Calculated properties

## Ni4In3 (I4/mmm)
DFT (PBEsol) results
volume: 14.9 Å³/atom

## Al4CoFe3 (P4/mmm, no. 123)
EAM (force field) results
volume: 13.3 Å³/atom

## GaMn4C2As (P-6m2, no. 187), under an applied pressure of 1.5 GPa
DFT (PBEsol) results
volume: 10.6 Å³/atom

## InAuSr (Pnma, no. 62), ε_biax = +0.75% in the (001) plane
hybrid DFT (HSE06) results
volume: 26.8 Å³/atom

## Co9NbHf2 (R-3m, no. 166)
PET-OMat-S (machine-learned potential) results
volume: 12.7 Å³/atom

## Sc3Hf2TaIr6 (Cmmm)
DFT (PBEsol) results
volume: 16.5 Å³/atom

## Si4Ge3Sn (Pmm2, no. 25), ε_biax = +4.5% in the (010) plane
DFT (PBEsol) results
volume: 24.3 Å³/atom

## MnCrAs2 (Pmn21, no. 31), ε_biax = -0.5% in the (100) plane
HSEsol results
remark: doubtful: it relaxed to a cell whose proportions differ from the given one's by over 8%
volume: 17.0 Å³/atom

## VLaO3 (Imma, no. 74)
DFT (PBEsol) results
volume: 11.5 Å³/atom
experiment: VLaO3 (Pnma): volume 12.08 Å³/atom (diffraction)

## Al6Cu6Ti (Immm, no. 71)
EAM (force field) results
volume: 15.2 Å³/atom

## HfMo3N4 (C2/m)
DFT (PBEsol) results
volume: 10.2 Å³/atom

## TaNaI6 (C2/m, no. 12), ε_biax = -1% in the (010) plane
r2SCAN+D3(BJ) results
volume: 38.3 Å³/atom

## Zn2Au3AgMg2Sr2 (C2, no. 5)
MACE-MPA-0 (machine-learned potential) results
volume: 22.9 Å³/atom

## AlIn4P4Sb (Imm2, no. 44), ε_biax = +3% in the (001) plane
GFN1-xTB (tight binding) results
volume: 26.8 Å³/atom

## AgPt5Se (P4/mmm, no. 123)
SG4 results
volume: 16.1 Å³/atom

## BiHfBa2O6 (R-3, no. 148)
DFT (r2SCAN) results
volume: 15.6 Å³/atom